Simulation summary

Task: estimate the AM05 result for TiCu (P-6m2, no. 187).
Answer: ΔEf 0.11 eV/atom
In experiments on TiCu (P4/nmm), the formation enthalpy is -22.2 kJ/mol (powder, calorimetry).

Q: What does PBE give for gallium nitride (P-6m2, no. 187)?
A: The density of states N(E) averaged over approximately EF ± 0.2 eV is 0.270 states/eV per atom, the mean Fermi velocity ⟨vF⟩ is 4.953 10⁵ m/s and the relative energy vs. the wurtzite polymorph is 948.7 meV atom⁻¹.